First-principles data

B3 zinc oxide, +2.4% uniaxial strain along [001]
functional: PBEsol0
atomic volume: 12 Å³/atom
observed: unstrained ZnO (P63mc): volume = 11.90 Å³/atom (293 K, diffraction)

Sr2Hf3S8 (#12), at 2 GPa
functional: PBEsol
atomic volume: 24 Å³/atom

ordered MgSe0.4Te0.6 (#119), +1.6% uniaxial strain along [001]
functional: LDA
atomic volume: 30 Å³/atom

Ba2GeSe4 (P21/m)
functional: r2SCAN
atomic volume: 32 Å³/atom
observed: volume = 30.72 Å³/atom (diffraction)

LaSn2 (#141)
functional: r2SCAN
atomic volume: 31 Å³/atom

AgZnIn (#216)
functional: LDA
atomic volume: 20 Å³/atom

NbRh3 (Pm-3m), -3% biaxial strain in the (110) plane
functional: r2SCAN-L
atomic volume: 14 Å³/atom
observed: unstrained NbRh3 (Pm-3m): volume = 14.34 Å³/atom (diffraction)

ZrP2O6F2 (P-3m1), +2% biaxial strain in the (0001) plane
functional: rVV10
atomic volume: 14 Å³/atom

BaAg2P2 (#139)
functional: optB88-vdW
atomic volume: 22 Å³/atom

dizirconium silicide (#189)
functional: OFR2
atomic volume: 20 Å³/atom
observed: Zr2Si (I4/mcm): volume = 19.29 Å³/atom (diffraction)

YInSe2 (#166)
functional: PBEsol
atomic volume: 27 Å³/atom

HfSnSi2CGe3 (#8)
functional: PBEsol
atomic volume: 20 Å³/atom

La2Pd2PBiO2 (#99)
functional: HSE06
atomic volume: 20 Å³/atom

wurtzite beryllium telluride, -1.2% biaxial strain in the (0001) plane
functional: SCAN+rVV10
atomic volume: 22 Å³/atom

CdSn2I6 (#12), +1% uniaxial strain along [100]
functional: r2SCAN+rVV10
atomic volume: 39 Å³/atom

ordered BeZn0.5Hg0.5S2 (#111), -0.5% biaxial strain in the (001) plane
functional: HSE06
atomic volume: 18 Å³/atom

L12 HfPt3
functional: r2SCAN+SOC
atomic volume: 16 Å³/atom
observed: HfPt3 (P63/mmc): volume = 15.83 Å³/atom (diffraction)

InGa4P5 (R3m), +2% uniaxial strain along [0001]
functional: SG4
atomic volume: 21 Å³/atom

SnGe2C (#160), at 4 GPa
functional: LDA
atomic volume: 18 Å³/atom

K2PtSe2 (Immm)
functional: r2SCAN
atomic volume: 27 Å³/atom

Ta4Pt (#69)
functional: r2SCAN
atomic volume: 17 Å³/atom

Mg2OS (#59)
functional: LDA
atomic volume: 13 Å³/atom

Ca3Al2Te6 (#146)
functional: PBEsol
atomic volume: 37 Å³/atom

vacancy-ordered double perovskite cesium hafnium bromide (#225)
functional: r2SCAN
atomic volume: 37 Å³/atom

potassium aluminate (#5)
functional: r2SCAN
atomic volume: 19 Å³/atom
observed: KAlO2 (Pbca): volume = 14.35 Å³/atom (300 K, diffraction)

SrHgSn (#186), -2% uniaxial strain along [0001]
functional: r2SCAN
atomic volume: 29 Å³/atom

Sc3AlO (#221)
functional: MACE-MPA-0 (machine-learned potential)
atomic volume: 17 Å³/atom

TaTiMoRh (#99)
functional: SCAN
atomic volume: 15 Å³/atom

zinc-blende magnesium selenide
functional: LDA
atomic volume: 25 Å³/atom

1T-niobium ditelluride (#164), +1.5% uniaxial strain along [11-20]
functional: rVV10
atomic volume: 28 Å³/atom
observed: unstrained NbTe2 (C2/m): volume = 26.20 Å³/atom (diffraction)

Ag4C2S3O3 (#6)
functional: r2SCAN+D4
atomic volume: 17 Å³/atom

VMn2Ga (#139)
functional: SevenNet-0 (machine-learned potential)
atomic volume: 12 Å³/atom
observed: VMn2Ga (Fm-3m): volume = 14.15 Å³/atom (diffraction)